Computed values

Task: estimate the DFT-r2SCAN result for La3Pd4Al2 (C2/m).
Answer: minimum palladium–aluminum bond distance d_min 2.58 Å and minimum lanthanum–palladium bond distance d_min 2.95 Å

Q: What does r2SCAN+U give for NaSrFeF6 (P212121)?
A: The volume per atom is 14 Å³/atom.
As measured, it has a volume of 14.51 Å³/atom (diffraction).